## cubic BTO, +0.8% equibiaxial strain in (001)
rigid-ion Morse (force field) results
cell volume per atom: 13 Å³ per atom
experiment: unstrained BaTiO3 (Pm-3m): volume = 12.86 Å³/atom (diffraction)

## RuCu in Pm-3m
PET-OMat-S (machine-learned potential) results
cell volume per atom: 13 Å³ per atom